TiNiSn (F-43m): calculated and measured properties

Density. Experiment gives 7.14 g/cm³ (AgAsMg type, powder, X-ray density). Calculations give 6.94 g/cm³ with LAK.

Volume. Experiment gives 17.44 Å³/atom (diffraction) and 17.47 Å³/atom (diffraction). Calculations give 17.96 Å³/atom with LAK.